{"compound": "VCuAu2", "space_group": "I-4m2", "method": "DFT-PBEsol", "remark": "not the ground state", "net magnetic moment μ [μ_B/atom]": 0.5}
{"compound": "Sc4CN", "space_group": "P2/m", "method": "optB86b-vdW", "electronic DOS in a window of about ±0.2 eV centered on the Fermi energy [states/eV per atom]": 0.895}
{"compound": "ZnSe", "space_group": "P3m1", "measured": "ZnSe (F-43m): band gap = 2.82 eV", "method": "DFT-PBEsol", "computed minimum direct band gap [eV]": 1.259}
{"compound": "ZnLiVO4", "space_group": "Cmcm", "system": "pressure: 5 GPa", "method": "DFT-r2SCAN", "remark": "without LO-TO splitting", "highest phonon wavenumber at q = 0 (without LO–TO splitting) [cm⁻¹]": 910}
{"compound": "Si6CSn3Ge2", "space_group": "C2", "method": "MS2", "remark": "doubtful: it includes the strain energy of another functional's geometry", "formation energy per atom [eV/atom]": 0.3}
{"compound": "ScAsSe3", "space_group": "P21/m", "method": "TASK", "computed electronic band gap [eV]": 1.1}
{"compound": "ScZnGa5", "space_group": "P4/mmm", "system": "at the lattice parameters of YZnGa5", "method": "DFT-r2SCAN", "nearest-neighbor distance averaged over all atoms [Å]": 2.722, "average distance from the Sc site to its 14 nearest neighbors [Å]": 3.061}
{"compound": "Gd2Co2Si5Ge", "space_group": "Amm2", "method": "PBEsol+SOC", "net magnetic moment μ [μ_B/atom]": 1.4}
{"compound": "ZrCuSn", "space_group": "P63mc", "method": "DFT-r2SCAN", "volume per atom [A^3/atom]": 19}
{"compound": "Hf4AuGaN2", "space_group": "P-6m2", "method": "HISS+SOC", "computed electronic band gap [eV]": 0.0}
{"compound": "SnPbC2Si8", "space_group": "P1", "method": "SevenNet-l3i5 (machine-learned potential)", "Θ_D (elastic) [K]": 304.8}
{"compound": "Cs2HgClBr3", "space_group": "Immm", "system": "(100) plane strained biaxially by +1%", "method": "DFT-HSE06", "computed electronic band gap [eV]": 2.2}
{"compound": "GaAl2BP4", "space_group": "Pmm2", "system": "pressure: 4.5 GPa", "method": "DFT (LDA)", "computed electronic band gap [eV]": 0.8}
{"compound": "Cd5Se4Te", "space_group": "R3m", "method": "DFT-PBEsol", "formation energy per atom [eV/atom]": -0.5}
{"compound": "Li2SrI4", "space_group": "C2/m", "system": "on the lattice of Li2CaI4", "method": "LC-ωPBE", "frequency of the lowest Γ-point optical mode (negative values denote imaginary frequencies) [cm⁻¹]": 26.39}
{"compound": "ZnV2O6", "space_group": "Amm2", "system": "(001) biaxial strain, ε_∥ = +2%, ε_⊥ = 0", "method": "MACE-MPA-0 (machine-learned potential)", "elastic strain energy [meV/atom]": 6.602, "avg. in-plane stress (+ = tension) [GPa]": 3.213}